formula  symmetry  system  functional  remark  result  experiment
S<sub>2</sub>W  P6<sub>3</sub>/mmc, No. 194  atomically thin sheet, 2L  PBE+D3(BJ)  -  CBM depth below vacuum 3.9 eV  S2W (R3m): electron affinity = 3.62 eV (film, 1 layer, inverse photoemission with UPS)
Na3GdBr6  R3  -  PBE  -  computed maximum gap around the Fermi energy 2.214 eV; computed HOMO-LUMO gap 2.214 eV  -
Co<sub>2</sub>Rh  P-3m1, No. 164  (10-10)-oriented surface, t<sub>film</sub> = 11.3 Å  LDA  -  magnetization M 1.3 μ_B/atom  -
Bi<sub>2</sub>S<sub>3</sub>Sb<sub>2</sub>SeTe<sub>2</sub>  -  atomically thin sheet  HSE06@PBE  -  VBM depth below vacuum 6.1 eV  -
CdMg<sub>6</sub>O<sub>8</sub>Zn  Cm, No. 8  -  PBEsol  -  heat of formation -2.3 eV atom⁻¹  -
ordered Mg<sub>0.5</sub>Zn<sub>0.5</sub>O  C2/m, No. 12  neutral missing zinc atom (v<sub>Zn</sub>) (site 1 of 2), 24-atom simulation cell, with respect to the elemental phases  r²SCAN+D4  doubtful: it includes the strain energy of another functional's geometry  defect formation energy 5.1 eV  -
CuZn  R-3m, No. 166  -  PBEsol  -  unit cell dimension a 4.115 Å; c-axis lattice parameter 5.061 Å; density 8.654 g/cm^3; mean nearest-neighbour (NN) spacing 2.521 Å; mean separation ⟨d⟩ between zinc and its 8 closest neighbors 2.523 Å  CuZn (zhanghengite, Pm-3m): density = 8.32 g/cm³ (calculated from X-ray cell)
CuIr  R-3m, No. 166  (11-20)-oriented surface, t<sub>film</sub> = 4.0 Å  vdW-DF-cx  -  electronic DOS in a window of about ±0.2 eV centered on the Fermi energy 1.117 states/eV per atom  -
purple gold (Al<sub>2</sub>Au)  -  neutral missing aluminum atom (v<sub>Al</sub>), Au-rich case, periodic cell with 24 atoms  PET-OMat-S (machine-learned potential)  -  defect formation energy 0.8 eV  -
As<sub>2</sub>Fe<sub>2</sub>K  I4/mmm, No. 139  (101)-oriented surface, t<sub>film</sub> = 7.1 Å  r2SCAN  doubtful: it includes the strain energy of another functional's geometry  surface formation energy 0.7 J m-2  -
As<sub>4</sub>Si<sub>3</sub>  P31c, No. 159  substitutional gallium impurity at the silicon site (Ga<sub>Si</sub>) (site 2 of 2), sublattice concentration 1/12  PW91  doubtful: it includes the strain energy of another functional's geometry  substitutional energy -0.4 eV  -
SSeZr  P6<sub>3</sub>mc, No. 186  atomically thin sheet, 4L  PBE+D3(BJ)  doubtful  VBM depth below vacuum 5.8 eV  -
ThAl3  P63/mmc  -  PBEsol  -  electronic DOS in a window of about ±0.4 eV centered on the Fermi energy 0.505 states/eV per atom  -
Pd  -  (001)-oriented surface, t<sub>film</sub> = 13.6 Å  PBEsol  -  computed band gap 0.0 eV  bulk Pd (Fm-3m): band gap = 0 eV (a metal, no gap)
Sb2AsClBr2  Pmn21, no. 31  isolated sheet, layer number N = 1  PBEsol+D3(BJ)  doubtful: the cell's symmetry or starting geometry may have kept it from a lower structure  CBM depth below vacuum 4.4 eV  -
Ag<sub>2</sub>Ni<sub>3</sub>Sn<sub>2</sub>  Cm, No. 8  (010)-oriented surface, t<sub>film</sub> = 6.0 Å  PBEsol  -  vacuum work function 4.5 eV  -
ordered Ta<sub>1.5</sub>Nb<sub>0.5</sub>O<sub>5</sub>  Amm2, No. 38  substitutional nitrogen impurity at the oxygen site (N<sub>O</sub>) (site 3 of 6), sublattice concentration 1/20  PBEsol  -  unit cell dimension a 7.168 Å; cell parameter along the b axis 7.183 Å; c-axis lattice parameter 9.527 Å; average bond length at the dopant site (2 nearest neighbors) 1.961 Å; per-atom volume change ΔV/V<sub>0</sub> 1.644 %  -
2H-ScCuO2  P63/mmc  (11-20) surface, 6.5 Å film  r²SCAN+D3(BJ)  -  surface formation energy 1.4 J m-2  -
W2Mo5  C2/m  (001) surface, 10.5 Å film  PET-OMAD-S (machine-learned potential)  -  surface formation energy 3.4 J m-2  -
B<sub>2</sub>NP  R3m, No. 160  (11-20)-oriented surface, t<sub>film</sub> = 5.8 Å  PBE  -  VBM depth below vacuum 5.4 eV  -
W2MoSi6  I4/mmm  (110) surface, 6.8 Å film  optB88-vdW  -  vacuum work function 4.5 eV  -
K<sub>3</sub>NaO<sub>6</sub>Se<sub>2</sub>  P-3, No. 147  -  WC  -  mean atomic volume 17 A^3/atom  -
MoSTe  -  sheet  PBE  -  unit cell dimension a 3.365 Å; mean nearest-neighbour (NN) spacing 2.532 Å; distance between the outermost atomic planes 3.377 Å; mean separation ⟨d⟩ between molybdenum and its 6 closest neighbors 2.579 Å  -
Zr2ScRu3P3  Amm2  -  LDA  -  computed band gap 0.0 eV  -
CoGePtSi  Pmc2<sub>1</sub>, No. 26  (010)-oriented surface, t<sub>film</sub> = 18.1 Å  PBE  doubtful: it includes the strain energy of another functional's geometry  surface formation energy 1.7 J m-2  -
AsNbPTa  Imm2, No. 44  (010)-oriented surface, t<sub>film</sub> = 8.5 Å  PBE  -  vacuum work function 4.7 eV  -
Ca<sub>12</sub>GeO<sub>4</sub>Si<sub>3</sub>  Pmm2, No. 25  -  PBEsol  -  mean separation ⟨d⟩ between germanium and its 12 closest neighbors 3.309 Å  -
ordered Zr<sub>0.5</sub>Ti<sub>0.5</sub>O<sub>2</sub>  Pmma, No. 51  (100)-oriented surface, t<sub>film</sub> = 5.8 Å  PBE  -  surface formation energy 0.8 J m-2  -
Co<sub>8</sub>Nb<sub>2</sub>NiTa  Pmm2, No. 25  -  PBE  doubtful  electronic DOS in a window of about ±0.4 eV centered on the Fermi energy 0.852 states/eV per atom; spin polarization near the Fermi level -33.25 %  -
FeNi<sub>3</sub>  -  (111)-oriented film, thickness t ≈ 8 Å  r2SCAN  -  electronic DOS in a window of about ±0.2 eV centered on the Fermi energy 0.540 states/eV per atom; maximum atom-resolved spin moment 3.187 μB  -
Nb<sub>3</sub>Sn  Pm-3m, No. 221  (111)-oriented surface, t<sub>film</sub> = 4.8 Å  WC  doubtful: it includes the strain energy of another functional's geometry  surface formation energy 1.8 J m-2  -
cubic BaO<sub>3</sub>Ti  -  neutral missing barium atom (v<sub>Ba</sub>), 35-atom simulation cell  PBEsol  -  average outward movement of the atoms coordinating the defect site 0.039 Å; largest displacement of a host atom 0.083 Å  -